DFT results

crystal; space group; theory; remark; highest Γ-point phonon frequency [1/cm]; observed
VPt4Si5; P3m1; DFT-PBEsol; without LO-TO splitting; 339; -
Sc6Ga2N; Fm-3m; MACE-MPA-0 (machine-learned potential); without LO-TO splitting; 450; -
CO2; Pnma; rev-vdW-DF2; without LO-TO splitting; 2331; CO2 (alpha-CO2 (cubic), Pa-3): highest zone-centre phonon 2344 cm⁻¹ (film, 65 K, infrared transmission spectroscopy)
CuCo2Al3; I4/mmm; EAM (force field); without LO-TO splitting; 331; -